PHF2 in P2_12_12_1, +2% biaxial strain in the (001) plane, other dimensions held; r2SCAN+D3(BJ) (remark: doubtful); hole eff. mass (directional harmonic avg.) 1.337 m0
TiN in Fm-3m, on the lattice of ZrN; LDA; average DOS within approximately ±0.2 eV of the Fermi level 0.606 states/eV per atom; average electron speed at the Fermi level 5.318 10⁵ m/s
Al2B3As5 in R3m; PBEsol; density 4.460 g/cm3; mean nearest-neighbour (NN) spacing 2.147 Å; length of lattice vector a 3.609 Å; unit-cell edge length c 45.66 Å; avg. 1NN shell distance (As site) 2.145 Å
TiTaFe2 in Fm-3m; SevenNet-l3i5 (machine-learned potential); isotropic shear modulus μ (Hill approximation) 45.61 GPa; E_VRH 127.3 GPa; second-order elastic constant C11 260.4 GPa; second-order elastic constant C12 175.1 GPa; second-order elastic constant C44 47.71 GPa; Poisson's ratio νH in the Hill approximation 0.396
ScCuO2 in P4/mmm, at 12 GPa; PET-MAD-S 1.6 (machine-learned potential); volume 9.7 Å³/atom; vs experiment: ScCuO2 (P63/mmc) at ambient pressure: volume = 12.77 Å³/atom (100 K, diffraction)
PbGe in F-43m; LDA; volume 31.3 Å³/atom
Gd2AuAs4 in P-4m2; PBEsol; density 8.996 g/cm3; mean nearest-neighbour (NN) spacing 2.727 Å; length of lattice vector a 3.952 Å; unit-cell edge length c 9.588 Å; avg. 1NN shell distance (As site) 3.102 Å
SnHfPb2O6 in Pmm2; optB88-vdW; calculated Eg 2.24 eV
MoNbCSi in P3m1, P3m1 order with 57% unlike pairs; r2SCAN; volume 13.2 Å³/atom
Nb4Te3 in R-3m; PBE; average DOS within approximately ±0.2 eV of the Fermi level 1.101 states/eV per atom
HgGeMgO3 in Pmm2, at 12 GPa; r2SCAN; volume 11.7 Å³/atom
Al2PAs in Cm, -0.8% biaxial strain in the (001) plane; PET-OMat-S (machine-learned potential); strain-induced change in total energy 1.435 meV/atom; avg. in-plane stress (+ = tension) -1.337 GPa
LiNa3I4 in P-43m; PW91; me* 0.35 m0
zinc blende SiGe in F-43m; MACE-MPA-0 (machine-learned potential); volume 21.7 Å³/atom
double perovskite NbScBa2O6; PET-OMat-S (machine-learned potential); volume 14.5 Å³/atom
wurtzite CdSe, +1% uniaxial strain along [0001], other dimensions held; PBE; calculated smallest direct gap 0.496 eV; vs experiment: unstrained CdSe (hexagonal, P63mc): band gap = 1.74 eV
NbTaVC3 in Cm; PBE (remark: doubtful: it includes the strain energy of another functional's geometry); energy relative to the C2/m ordering with 67% unlike pairs 0.124 meV/atom
tetragonal WO3 in P4/nmm, +0.75% uniaxial strain along [001]; PET-OMat-S (machine-learned potential) (remark: doubtful); strain-induced change in total energy 0.811 meV/atom; uniaxial stress (tension positive) 1.402 GPa
PdHf in Cmcm; r2SCAN; density 12.88 g/cm3; mean nearest-neighbour (NN) spacing 2.762 Å; length of lattice vector a 3.289 Å; lattice parameter b 10.29 Å; unit-cell edge length c 4.344 Å; ⟨d⟩ from the Pd site to its 11 NNs 2.903 Å; vs experiment: a = 3.33, b = 10.34, c = 4.29 Å (polycrystal, Rietveld refinement, on the paper's own axes)
TaLaO4 in P-4m2; r2SCAN; ΔEf -3.21 eV/atom
zinc blende GaN in F-43m, +1.2% biaxial strain in the (110) plane; GFN1-xTB (tight binding) (remark: without LO-TO splitting); highest-frequency Γ mode without LO–TO splitting 405 1/cm; vs experiment: unstrained GaN (F-43m): highest zone-centre phonon = 552 cm⁻¹
bcc In; PBEsol; average DOS within approximately ±0.2 eV of the Fermi level 0.466 states/eV per atom; average electron speed at the Fermi level 14.96 10⁵ m/s; second-order elastic constant C11 41.32 GPa; second-order elastic constant C12 43.95 GPa; second-order elastic constant C44 11.37 GPa
Fe2AsCl, sheet; PBE; average DOS within approximately ±0.2 eV of the Fermi level 0.454 states/eV per atom; spin polarization near EF 37.15 %; highest spin moment of any atom 2.309 μB
InBiS3, sheet; PBEsol (remark: doubtful); E_vac − E_CBM 4.78 eV